DFT results

We ran PET-MAD-S 1.6+D3(BJ) (machine-learned potential) on LuY2Ni3Sb3 (space group P3m1) (-2% uniaxial strain along [11-20]) and found that its energy relative to the unstrained structure is 4.062 meV atom⁻¹ and its uniaxial normal stress (compression negative) is -3.153 GPa.
When GaBAsP (space group R3m) is calculated with DFT (LDA), the mean atomic volume is 16.4 Å³ per atom.
We ran DFT-r2SCAN on NbTi₃O₈ (niobium titanium oxide) (space group P2/m, #10) (under biaxial strain of -1% in the (010) plane) and found that its energy relative to the unstrained structure is 2.911 meV atom⁻¹ and its average of the two in-plane principal stresses (tension taken as positive) is -3.984 GPa.
We ran DFT-PBEsol on cubic CsPbI₃ (under 2 GPa pressure) and found that its length of lattice vector a is 6.072 Å, its ρ is 5.347 g/cm^3, its average nearest-neighbor distance is 3.287 Å, its shortest Pb–neighbor distance in the first coordination shell is 3.036 Å, its longest center-to-vertex distance in the Pb coordination polyhedron is 3.036 Å and its relative volume variation is -8.817 %. In experiments on CsPbI3 (cubic perovskite, Pm-3m) at ambient pressure, a = 6.289 Å.
When Li₃Zn intermetallic (space group Fm-3m, #225) (constrained to the Li₃Au lattice) is calculated with vdW-DF2, the DOS within ~0.2 eV of EF is 0.451 states/eV per atom, the avg. Fermi velocity vF is 7.494 10⁵ m/s, the arithmetic mean of the Voigt and Reuss shear moduli is 8.20 GPa, the Hill Young's modulus EH is 22.15 GPa, the elastic stiffness constant C11 is 28.15 GPa and the elastic stiffness constant C12 is 23.21 GPa.
We ran DFT-r2SCAN on Al2B2N3As (space group Amm2) and found that its DOS within ~0.2 eV of EF is 0.115 states/eV per atom.
When GeSi3O8 (space group C2) is calculated with HSE06@PBE, the calculated band-gap energy is 6.40 eV.
When TaAs (tantalum arsenide) (space group P6₃mc, #186) is calculated with DFT-PBEsol, the ρ is 11.77 g/cm^3, the average nearest-neighbor distance is 2.598 Å, the length of lattice vector a is 2.995 Å, the c-axis length is 9.294 Å and the shortest interatomic distance involving Ta is 2.598 Å.
When HfSiO₄ (space group P-6m2, #187) (under biaxial strain of -1% in the (10-10) plane) is calculated with DFT-PBEsol, the mean atomic volume is 22.8 Å³ per atom. Experimentally, unstrained HfSiO4 (I41/amd) has a volume of 10.73 Å³/atom (diffraction).
When cubic NiO (under biaxial strain of -2.4% in the (001) plane) is calculated with DFT-PBE (remark: doubtful), the ρ is 6.956 g/cm^3, the average nearest-neighbor distance is 2.052 Å, the shortest Ni–neighbor distance in the first coordination shell is 2.052 Å, the longest center-to-vertex distance in the Ni coordination polyhedron is 2.117 Å and the strain perpendicular to the (001) plane is 0.738 %. In experiments on unstrained NiO (Fm-3m), the density is 6.67 g/cm³ (slightly nickel-deficient).
We ran PBE+U+D3 on NaCu3OS (space group R3m) (remark: without LO-TO splitting) and found that its top zone-centre optical mode is 545 cm^-1.
We ran PET-OMat-S (machine-learned potential) on rock salt NaBr (+4.5% biaxial strain in (001), no Poisson relaxation) (remark: without LO-TO splitting) and found that its top zone-centre optical mode is 124 cm^-1. In the lab, NaBr (Fm-3m) shows a highest zone-centre phonon of 135 cm⁻¹ (film, far-infrared transmission).
When cubic Si₃N₄ is calculated with DFT-PBEsol, the relative energy vs. the I-43d polymorph is -7.28 meV atom⁻¹.
We ran DFT-PBEsol on LaBiAl₂O₆ (lanthanum bismuth aluminum oxide) (space group R32, #155) (under 7.5 GPa pressure) and found that its length of lattice vector a is 5.293 Å, its c-axis length is 12.84 Å, its ρ is 7.960 g/cm^3, its average nearest-neighbor distance is 1.985 Å and its ⟨d⟩ from the Al site to its 6 NNs is 1.880 Å.
We ran DFT-PBE on MgPb₄Se₃Te₂ (space group Cm, #8) (under +0.75% shear between [100] and [010]) (remark: doubtful) and found that its CBM effective mass is 0.21 m₀.
When L12 ScAl₃ (constrained to the ScGa₃ lattice) is calculated with DFT-PBEsol, the DOS within ~0.2 eV of EF is 0.308 states/eV per atom.
When PdNi2Si6 (space group I4/mmm) (at 4.5 GPa) is calculated with DFT-PBEsol, the mean atomic volume is 13.6 Å³ per atom.
We ran DFT-PBEsol on HfTiSi₂ (hafnium titanium silicide) (space group Cmmm, #65) (under 5 GPa pressure) and found that its mean atomic volume is 15.0 Å³ per atom.
We ran r2SCAN+rVV10 on Ge₄SSeTe₂ (space group Pm, #6) (-2.4% biaxial strain in (001), no Poisson relaxation) and found that its average nearest-neighbor distance is 2.580 Å, its shortest Te–neighbor distance in the first coordination shell is 2.701 Å and its longest center-to-vertex distance in the Te coordination polyhedron is 2.757 Å.
When TiTaO4 (space group I-4m2) (+1.5% uniaxial strain along [100]) is calculated with SevenNet-0 (machine-learned potential), the energy relative to the unstrained structure is 0.994 meV atom⁻¹ and the uniaxial normal stress (compression negative) is 2.018 GPa.
When MnBi intermetallic (space group P6₃/mmc, #194) is calculated with SevenNet-l3i5 (machine-learned potential), the mean atomic volume is 23.3 Å³ per atom. Experimentally, it has a volume of 24.50 Å³/atom (diffraction).
We ran DFT-PBE on NbHg intermetallic (space group Pmma, #51) and found that its DOS within ~0.2 eV of EF is 0.864 states/eV per atom and its avg. Fermi velocity vF is 3.209 10⁵ m/s.
We ran PBE+U on K₁₄Mn₂O₉ (potassium manganese oxide) (space group P-3, #147) and found that its length of lattice vector a is 7.594 Å and its c-axis length is 10.72 Å.
When zinc blende SnC (space group F-43m, #216) is calculated with MS2, the mean atomic volume is 16.0 Å³ per atom.
We ran DFT-r2SCAN on CaZrV₂O₈ (calcium zirconium vanadium oxide) (space group I-4m2, #119) and found that its magnetization M is 0.00 Bohr magnetons per atom.
When AuIn₄ intermetallic (space group I4/mmm, #139) is calculated with PW91, the DOS within ~0.2 eV of EF is 0.412 states/eV per atom.
We ran SevenNet-l3i5 (machine-learned potential) on Ba₂RuTaO₆ (barium ruthenium tantalum oxide) (space group P4/mmm, #123) and found that its lowest q = 0 optical phonon frequency ν_opt (minus sign if imaginary) is 87.05 cm^-1.
When CdHg4S5 (space group I-4m2) (+1.5% uniaxial strain along [110]) is calculated with DFT (LDA), the energy relative to the unstrained structure is 0.425 meV atom⁻¹ and the uniaxial normal stress (compression negative) is 0.386 GPa.
We ran DFT-PBEsol on Zr3Si3N8 (space group R3) (-4.5% biaxial strain in the (0001) plane) and found that its mean atomic volume is 10.9 Å³ per atom.
We ran DFT-PBE on NbMnCo₃Cu₃ intermetallic (space group P-4m2, #115) and found that its magnetization M is 0.63 Bohr magnetons per atom.
When SnGeSi₄ (space group P3m1, #156) is calculated with DFT-PBE, the formation enthalpy is 0.12 eV per atom.
When GeHf2O6 (space group C222) is calculated with DFT-PBEsol, the length of lattice vector a is 5.994 Å, the length of lattice vector b is 10.05 Å, the c-axis length is 6.480 Å, the ρ is 4.472 g/cm^3, the average nearest-neighbor distance is 1.826 Å and the shortest O–neighbor distance in the first coordination shell is 1.742 Å.